compound, symmetry, case, method, remark, result, experiment
cubic cesium lead bromide, -, -, PET-MAD-S 1.6+D3(BJ) (machine-learned potential), -, formation enthalpy -1.65 eV atom⁻¹, -
boron nitride, Fm-3m, -, PET-OMAD-S (machine-learned potential), -, Hill-averaged shear modulus GH 363.1 GPa; aggregate Young's modulus Y (VRH) 821.8 GPa; C11 582.3 GPa; C12 266.9 GPa; C44 627.8 GPa; polycrystalline Poisson's ratio ν (Hill average) 0.132, "BN (F-43m): Poisson's ratio = 0.12 (single crystal, dense-aggregate value from single-crystal elastic constants); BN (cubic (c-BN), F-43m): shear modulus = 405 GPa; BN (hexagonal, P63/mmc): Young's modulus = 33.9 GPa (ceramic, 297 K, hot-pressed, 97% BN, perpendicular to molding pressure)"
LiScSTe, Pmm2, -1% biaxial strain in the (001) plane, PET-OMat-S (machine-learned potential), -, volume per atom 22.4 Å3/atom, -
Hg4Sb, R-3m, under 3 GPa pressure, DFT-PBEsol, -, unit-cell edge length a 3.292 Å; c lattice constant 36.54 Å; calculated density 13.42 g/cc; avg. NN distance rNN 3.060 Å; distance from antimony to the closest atom in its first coordination shell 3.179 Å; longest center-to-vertex distance in the Sb coordination polyhedron 3.292 Å, -
TiMo2ReS8, Imm2, +1% axial strain in the [100] direction, GFN1-xTB (tight binding), doubtful: it relaxed to a cell whose proportions differ from the given one's by over 8%, volume per atom 17.2 Å3/atom, -
Ru5GeSi2, P2/m, -3% biaxial strain in the (100) plane, DFT-PBE, -, volume per atom 13.3 Å3/atom, -
ordered NiIn0.5Al1.5, Fmm2, -, MACE-MPA-0 (machine-learned potential), -, volume per atom 15.1 Å3/atom, -
Ti2VCN2, C2/m, C2/m ordering, GFN1-xTB (tight binding), -, "Hill-averaged shear modulus GH 113.2 GPa; aggregate Young's modulus Y (VRH) 292.7 GPa; maximum zone-centre vibrational frequency of the computational cell 587.2 1/cm; energy relative to the Immm ordering 36.64 meV/atom; polycrystalline Poisson's ratio ν (Hill average) 0.293; speed of sound (longitudinal, polycrystalline) 8.073 km s⁻¹", -
zinc-blende germanium carbide, -, -, DFT (r2SCAN), -, "speed of sound (longitudinal, polycrystalline) 8.292 km s⁻¹; polycrystalline shear wave velocity 5.241 km s⁻¹; Debye temperature (elastic) 751.7 K", -
ordered Cd0.2Hg0.2Zn0.6S, R3m, "biaxial ε∥ = +1.6%, (0001) plane", DFT (r2SCAN), -, lattice strain Δd/d0 of the (0001) planes -1.139 %, -
SnGe2SeTe2, P3m1, -, DFT (r2SCAN), -, volume per atom 27.9 Å3/atom, -
zinc-blende SiGe, F-43m, -, GFN1-xTB (tight binding), -, volume per atom 23.1 Å3/atom, -
Mg3B5C, Amm2, "biaxial ε∥ = -2.4%, (010) plane", PET-OMAD-S (machine-learned potential), -, volume per atom 8.7 Å3/atom, -
CuAu-I-type PtMn, -, "+1% biaxial strain in (110), no Poisson relaxation", DFT-PBEsol, not the ground state, avg. NN distance rNN 2.695 Å; distance from manganese to the closest atom in its first coordination shell 2.695 Å; longest center-to-vertex distance in the Mn coordination polyhedron 2.879 Å, -
AlBNP, P3m1, "-3% biaxial strain in the (0001) plane, other dimensions held", DFT (r2SCAN), -, me* 0.41 m₀, -
SnGe, F-43m, -, DFT-PBE, -, total DOS at the Fermi energy 0.053 states/eV per atom; Hill-averaged shear modulus GH 28.82 GPa; aggregate Young's modulus Y (VRH) 70.60 GPa; C11 70.76 GPa; C12 28.74 GPa; C44 35.63 GPa, -
nickel orthotellurate, R3, "biaxial ε∥ = -2%, (0001) plane", SevenNet-0 (machine-learned potential), -, volume per atom 10.5 Å3/atom, unstrained Ni3TeO6 (R3): volume = 10.34 Å³/atom (diffraction)
TaPt7Si8, Pm, -, SCAN, -, DOS within ~0.4 eV of EF 0.285 states/eV per atom, -
YScInN3, Imm2, -, rSCAN, -, theoretical band-gap energy 1.60 eV, -
SnReSe4, P2/m, under 0.5 GPa pressure, DFT-PBEsol, -, DOS within ~0.2 eV of EF 0.646 states/eV per atom; largest single-site spin moment (m_max) 0.000 Bohr magnetons, -
ScBi2FeO6, R3, "+2% biaxial strain in (0001), no Poisson relaxation", DFT-PBEsol, not the ground state, largest single-site spin moment (m_max) 3.690 Bohr magnetons; elastic strain energy 10.13 meV/atom; average in-plane stress (tensile positive) 5.912 GPa, -
SrMn2As2, P-3m1, magnetic ordering: ferromagnetic, DFT (LDA), -, net magnetic moment μ 0.85 μB/atom, -
ZrMoN2, P-6m2, -, PET-MAD-S 1.6 (machine-learned potential), -, compression modulus 225 GPa, -
ordered In0.25Ga0.25Al0.5N, P3m1, -, DFT (r2SCAN), -, theoretical band-gap energy 1.42 eV, -
In2Sc3Al3N8, Cm, -, DFT-PBE, -, harmonic average of the effective mass of holes over crystal directions 0.925 m₀, -
YAlN2, R-3m, at 12 GPa, DFT-PBEsol, -, me* 0.29 m₀, -
TaMnNiAl, F-43m, -, DFT-PBE, -, softest optical mode frequency at q = 0 (negative if unstable) 194.2 1/cm, -
cubic SrTiO3, Pm-3m, +1% uniaxial strain along [111], rigid-ion Morse (force field), -, softest optical mode frequency at q = 0 (negative if unstable) 161.1 1/cm, -
ordered BaZr0.5Ti0.5O3, P4/mmm, "biaxial ε∥ = +2.4%, (001) plane", rigid-ion Morse (force field), -, elastic strain energy 15.25 meV/atom; average in-plane stress (tensile positive) 7.019 GPa, -
ordered AlP0.75As0.25, R3m, shear strain of +2.25% between the [1-100] and [0001] directions, BLYP, -, me* 0.36 m₀, -
Mn3Ni, Pm-3m, -, DFT-PBE, not the ground state, volume per atom 10.7 Å3/atom, -
tin ditelluride, Fd-3m, -, DFT (LDA), without LO-TO splitting, highest Γ-point phonon frequency 135 1/cm, -